DFT results

Ga<sub>2</sub>MnTi [Cmmm], (001) biaxial strain, ε = +1.5%; SevenNet-l3i5 (machine-learned potential); volume 14.6 Å³/atom
Pb2SiO4 [I4/mmm]; SevenNet-l3i5 (machine-learned potential); volume 13.7 Å³/atom; vs measured: Pb2SiO4 (C2): volume 16.01 Å³/atom (diffraction)
AsTi [P6<sub>3</sub>/mmc]; DFT-LDA; volume 16.4 Å³/atom
Hg<sub>3</sub>S<sub>5</sub>SeZn<sub>3</sub> [P3m1]; GGA-PBEsol; volume 22.7 Å³/atom
AlCo<sub>2</sub>CuO<sub>4</sub> [C2/m], (001) biaxial strain, ε = +2%; PET-OMat-S (machine-learned potential); volume 10.4 Å³/atom
S<sub>3</sub>Se<sub>2</sub>Zn<sub>5</sub> [R3m], external pressure of 3 GPa; r2SCAN+D3(BJ)-ATM; volume 19.8 Å³/atom
Se<sub>2</sub>Zr [Fm-3m]; GGA-PBEsol; volume 23.4 Å³/atom
palladosilicide (Pd<sub>2</sub>Si), external pressure of 7.5 GPa; GGA-PBE; volume 13.9 Å³/atom; vs measured: Pd2Si (P-62m) at ambient pressure: volume 13.94 Å³/atom (diffraction)